Simulation summary

We ran r²SCAN on palladium monogermanide (P2_13) and found that its density of electronic states g(E) within roughly 0.2 eV on either side of the Fermi level is 0.310 states/eV per atom. We ran PBEsol on Ba1 N2 Ti1 (P4/nmm) (remark: doubtful) and found that its ⟨ε∞⟩ is 10.38 and its directionally averaged long-wavelength refractive index is 3.221. When anti-CdCl2-type diyttrium carbide ((0001) plane strained biaxially by +1.6%) is calculated with HSE12s (remark: without LO-TO splitting), the top zone-centre optical mode is 385 cm-1. We ran MACE-MPA-0 (machine-learned potential) on ordered Mg0.25Cd0.75Se0.75S0.25 (R3m) and found that its vt (polycrystal) is 1.771 km s⁻¹ and its Debye temperature from elastic constants is 194.2 K. We ran PET-OMat-S+D3(BJ) (machine-learned potential) on hafnon (hafnium silicate) ((001) plane strained biaxially by +3%) and found that its lattice thermal conductivity (κxx + κyy + κzz)/3 at 300 K is 13.67 W/(m·K), its κL (⊥ c, 300 K) is 11.96 W/(m·K), its κL along the c axis at 300 K is 17.11 W/(m·K) and its mean phonon thermal conductivity κph at 300 K, excluding phonon-isotope scattering is 13.76 W/(m·K). Experimentally, unstrained HfSiO4 (I41/amd) has a thermal conductivity of 13.3 W/(m K) (polycrystal, 97.6% dense, 303 K, laser flash and hot disk). We ran PET-OMat-S (machine-learned potential) on Cu1 F6 Na1 (R-3m) (external pressure of 1.5 GPa) and found that its mean atomic volume is 12.0 Å³/atom. We ran HSE06 on Al1 In1 Ra1 Te4 (I222) (+2.4% strain along the [100] axis, no transverse cell relaxation) (remark: without LO-TO splitting) and found that its top zone-centre optical mode is 311 cm-1. When Cu4 Hf1 Sc1 (P4/mmm) is calculated with r²SCAN, the ρ_calc is 8.902 g cm⁻³, the mean nearest-neighbour (NN) spacing is 2.654 Å, the cell length a is 3.279 Å, the c is 8.286 Å and the mean bond length between the Cu site and its 10 nearest neighbours is 2.706 Å. When MgMoO4 (Cmcm) is calculated with DD-r2SCANH, the calculated min. direct gap is 6.985 eV. In the lab, MgMoO4 (C2/m) shows a band gap of 4.97 eV (single crystal, optical absorption edge). When ordered Ga0.25Al0.75P0.25As0.75 (Cm) is calculated with vdW-DF2, the calculated min. direct gap is 0.957 eV. When Br3 Cl1 Cs1 In1 Rb2 (Pm) ((001) plane strained biaxially by +0.8%) is calculated with SevenNet-l3i5 (machine-learned potential), the mean atomic volume is 42.5 Å³/atom. We ran PET-OMAD-S (machine-learned potential) on Be3 Mg1 S2 Te2 (R3m) and found that its E_form is -0.63 eV/atom.